{"compound": "AlB5N6", "space_group": "Cm, no. 8", "system": "+0.8% biaxial strain parallel to (001)", "method": "PBE", "theoretical VBM–CBM gap [eV]": 4.72}
{"compound": "ScIn2GaN4", "space_group": "C2/m", "method": "revTPSS", "theoretical VBM–CBM gap [eV]": 0.79}
{"compound": "Rb3HI2", "space_group": "P4/mmm, no. 123", "method": "PBE", "theoretical VBM–CBM gap [eV]": 3.22}
{"compound": "cubic Li3Sb", "system": "+2.4% (111) biaxial strain, out-of-plane dimension fixed", "method": "PBE", "theoretical VBM–CBM gap [eV]": 0.61, "measured": "unstrained Li3Sb (β, Fm-3m): band gap = 1.25 eV"}
{"compound": "ZrSrO3", "space_group": "P4mm, no. 99", "method": "PBE0@PBE", "theoretical VBM–CBM gap [eV]": 5.95}
{"compound": "NbTiBa2O6", "space_group": "P4/mmm, no. 123", "system": "-2% biaxial strain parallel to (001)", "method": "LDA", "theoretical VBM–CBM gap [eV]": 0.00}
{"compound": "ordered W0.5Mo0.5O3", "space_group": "P4cc, no. 103", "method": "PBEsol", "theoretical VBM–CBM gap [eV]": 0.75}
{"compound": "Al2AsSb", "space_group": "R3m", "method": "PBEsol", "theoretical VBM–CBM gap [eV]": 0.44}
{"compound": "antiferrodistortive TiSrO3", "method": "PBEsol", "theoretical VBM–CBM gap [eV]": 1.97, "measured": "band gap = 3.22 eV (perovskite, single crystal, 8 K, photoluminescence)"}
{"compound": "PbBPF10", "space_group": "P-62m, no. 189", "method": "PBE0@PBE", "theoretical VBM–CBM gap [eV]": 8.85}
{"compound": "ordered Ga1.5Al0.5O3", "space_group": "R3, no. 146", "method": "PBE0@PBE", "theoretical VBM–CBM gap [eV]": 5.39, "measured": "Ga1.5Al0.5O3 (alloy, monoclinic beta, C2/m): band gap = 5.15 eV (film, XPS energy loss onset)"}
{"compound": "CsScMo2O8", "space_group": "P-3m1", "system": "-0.5% uniaxial strain along [1-100]", "method": "HSEsol", "theoretical VBM–CBM gap [eV]": 5.08}
{"compound": "WVSi2", "space_group": "Pmmm, no. 47", "method": "SCAN", "theoretical VBM–CBM gap [eV]": 0.00}
{"compound": "Na3BrI2", "space_group": "P-3m1, no. 164", "system": "+2% biaxial strain parallel to (0001)", "method": "PBE0@PBE", "theoretical VBM–CBM gap [eV]": 5.07}
{"compound": "Ru2VTa", "space_group": "P4/mmm, no. 123", "system": "-2.25% (001) biaxial strain, out-of-plane dimension fixed", "method": "LDA", "theoretical VBM–CBM gap [eV]": 0.00}
{"compound": "ordered ZnSn0.5Ge0.5O3", "space_group": "R3, no. 146", "method": "PBEsol+U", "theoretical VBM–CBM gap [eV]": 1.86}
{"compound": "Hg3SiTe", "space_group": "Pmmm, no. 47", "method": "revTPSS", "theoretical VBM–CBM gap [eV]": 0.00}
{"compound": "β-InSe", "method": "r2SCAN+D3(BJ)", "theoretical VBM–CBM gap [eV]": 0.78, "measured": "band gap = 1.28 eV"}
{"compound": "Si3CGe2", "space_group": "P3m1", "system": "-1.5% biaxial strain in the (10-10) plane, other dimensions held", "method": "vdW-DF", "theoretical VBM–CBM gap [eV]": 0.00}
{"compound": "ordered Mg0.5Zn0.5O", "space_group": "Cm, no. 8", "system": "+2% (010) biaxial strain, out-of-plane dimension fixed", "method": "HSE06@PBE", "theoretical VBM–CBM gap [eV]": 3.41, "measured": "Mg0.5Zn0.5O (alloy, P63mc): band gap = 4.5 eV (film)"}
{"compound": "NaBaHfBiO6", "space_group": "F-43m", "system": "-1.5% uniaxial strain along [110]", "method": "PBE", "theoretical VBM–CBM gap [eV]": 1.25}
{"compound": "NiPd", "space_group": "P-6m2", "system": "on the lattice of NiCu", "method": "PBEsol", "theoretical VBM–CBM gap [eV]": 0.00}
{"compound": "tetragonal SiS2", "space_group": "I-42d, no. 122", "method": "HSE06@PBE", "theoretical VBM–CBM gap [eV]": 3.85}
{"compound": "Bi2O2Se", "space_group": "I4/mmm, no. 139", "method": "HSE06", "theoretical VBM–CBM gap [eV]": 1.14}